CaF2-type nickel disilicide, Cd_{Si} defect, 1 of 32 replaced
functional: r²SCAN+SOC
remark: doubtful
substitutional energy: 0.66 eV

ordered Mg₀.₂₅Cd₀.₅Hg₀.₂₅Te [I4̄2m, No. 121], neutral Hg_{Mg} defect, 40-atom host supercell
functional: r2SCAN
theoretical largest spacing between adjacent energy levels near the Fermi level: 0.984 eV
theoretical energy gap between occupied and unoccupied states: 0.984 eV

V₄Ni₂P₃, (010) slab, thickness ≈ 10 Å, indexed as {10-10} in the underlying hexagonal cell, Nb substituted for the outermost V
functional: r2SCAN
electronic density of states near the Fermi level (within about 0.2 eV): 0.685 states/eV per atom

L12 VCo₃
functional: PBEsol
theoretical E_gap: 0.00 eV

LaScGa₂ [P4/mmm, No. 123], Li_{Ga} defect, 25% Li-doped
functional: r2SCAN
cell length a: 3.516 angstrom
lattice parameter c: 7.338 angstrom
mean distance between the dopant and its 13 nearest neighbours: 3.243 angstrom
relative change in mean atomic volume: 1.021 %

AgLiCdSiS4 [I-4]
functional: GW (G0W0 from r²SCAN)
median energy of optical transitions: 7.698 eV

Sn₂Si₄C₃Ge₃ [P1, No. 1], neutral V_{C} defect (next to 3 Si), 24-atom supercell, elemental reference states
functional: LDA
remark: doubtful: it includes the strain energy of another functional's geometry
defect formation energy: -1.23 eV

CaMg2CdTe4 [I4/mmm]
functional: PBEsol
elastic modulus C44: 23.73 GPa
maximum zone-centre vibrational frequency of the computational cell: 210.3 cm^-1
ν_H: 0.264
v_L (polycrystal): 3.980 km/s
transverse wave speed c_T in a polycrystalline solid: 2.253 km/s
Debye characteristic temperature from elastic data: 246.4 K

Ta₈Ni(110) surface [I4/mmm, No. 139], slab thickness = 13.5 Å
functional: r²SCAN+rVV10
surface energy γ: 3.08 J m⁻²

Mg2B [P-3m1], (11-20) surface, 6.3 Å film
functional: PBEsol
theoretical E_gap: 0.00 eV

FrCdI₃(001) surface [C2/m, No. 12], slab thickness = 12.2 Å
functional: HSE06
E_vac − E_VBM: 6.64 eV

titanium(IV) oxide (TiO₂) [Pnma, No. 62], (001) face, slab thickness = 13.6 Å
functional: HSEsol
E_vac − E_VBM: 7.67 eV
expt.: TiO2 (P42/mnm): ionisation energy = 7.36 eV (single crystal, (001) face, photoelectron spectroscopy)

Sc₂Pd₃Al [P3̄m1, No. 164], neutral Sc_{Pd} defect (next to 3 Al, 6 Pd and 5 Sc), 48-atom supercell, elemental reference states
functional: PBEsol
defect formation energy: 2.13 eV

Pb2Sn2S3Se [R-3m], (10-10) surface, 3.6 Å film
functional: SOGGA
electron affinity (EA): 4.01 eV

TaRu₂Fe(110) surface [Fm3̄m, No. 225], slab thickness = 8.6 Å
functional: PBEsol
vacuum work function: 4.81 eV

Mg3CdIr4Rh4Al4 [P-43m]
functional: r2SCAN
formation energy: -0.74 eV atom⁻¹

Fe₂GaSi [P4/mmm, No. 123], Co_{Fe} defect, 1 of 16 replaced
functional: PBEsol
cell length a: 2.768 angstrom
lattice parameter c: 5.664 angstrom
mean distance between the dopant and its 14 nearest neighbours: 2.578 angstrom
relative change in mean atomic volume: -0.056 %

B₄PAsSb₂(112̄0) surface [R3m, No. 160], slab thickness = 7.0 Å
functional: HISS
electron affinity (EA): 4.35 eV

chalcopyrite BeGeN₂(110) surface, slab thickness = 7.4 Å
functional: r²SCAN+SOC
electron affinity (EA): 3.86 eV

V₃Zn₂N(001) surface [P4₁32, No. 213], slab thickness = 4.9 Å
functional: HISS
theoretical E_gap: 0.00 eV

NdRh₂B₂C(100) surface [I4/mmm, No. 139], slab thickness = 3.8 Å
functional: PBEsol+SOC
net magnetization: 0.51 μ_B/atom

Zr₄TiIn₃(100) surface [I4/mmm, No. 139], slab thickness = 6.5 Å
functional: r2SCAN
vacuum work function: 3.82 eV

SnGe4SSe4 [Cm], neutral O interstitial, 30-atom cell, from the pure elements
functional: SevenNet-0 (machine-learned potential)
remark: doubtful: it relaxed to a cell whose proportions differ from the given one's by over 8%
defect formation energy: -1.46 eV

SrIn2P2 [R-3m], (11-20) surface, 6.1 Å film
functional: HSEsol
theoretical direct band gap: 0.252 eV

YAgTeS [Cmm2, No. 35]
functional: PBEsol
remark: doubtful
directionally averaged hole effective mass (harmonic mean): 0.448 m_e

KAuSe₂ [P4/mbm, No. 127], neutral V_{K} defect, 32-atom host supercell
functional: PBEsol
theoretical largest spacing between adjacent energy levels near the Fermi level: 0.798 eV
theoretical energy gap between occupied and unoccupied states: 0.000 eV

rhombohedral lithium metaniobate [R3c, No. 161], Pt_{Li} defect, 1 of 14 replaced
functional: WC
theoretical largest spacing between adjacent energy levels near the Fermi level: 1.040 eV
theoretical energy gap between occupied and unoccupied states: 0.000 eV
expt.: undoped LiNbO3 (R3c): band gap = 4.0 eV (approximate)

YIrZn₄ [F4̄3m, No. 216], neutral Ir_{Y} defect, 24-atom supercell, elemental reference states
functional: BLYP
remark: doubtful: it includes the strain energy of another functional's geometry
defect formation energy: 2.83 eV

VOF3 [Cmc21], sheet, 2 layers
functional: HSE06+D3
theoretical direct band gap: 5.377 eV

In₂AlSb₃(100) surface [Pmmn, No. 59], slab thickness = 10.0 Å
functional: HSE06
theoretical E_gap: 0.00 eV

Cs2PdH2 [I4/mmm], neutral Cs vacancy, 25-atom cell, from the pure elements
functional: PBEsol
defect formation energy: 1.68 eV

Cd8S4SeTe3 [Cm]
functional: HSE06
formation energy: -0.67 eV atom⁻¹